Calculated properties

optB88-vdW predicts that V2ScN2Cl in No. 187 has a volume per atom of 12.5 Å³/atom.
PBE gives Al3SbAs2 in P3m1 (-1.5% biaxial strain in the (0001) plane) a volume per atom of 25.1 Å³/atom.
LDA predicts that antiperovskite InSc3N has a volume per atom of 16.7 Å³/atom. When it is measured, the volume is 17.60 Å³/atom (diffraction).
revTPSS gives wurtzite InSb in No. 186 a volume per atom of 35.1 Å³/atom. In experiments on InSb (F-43m), the volume is 33.85 Å³/atom (diffraction).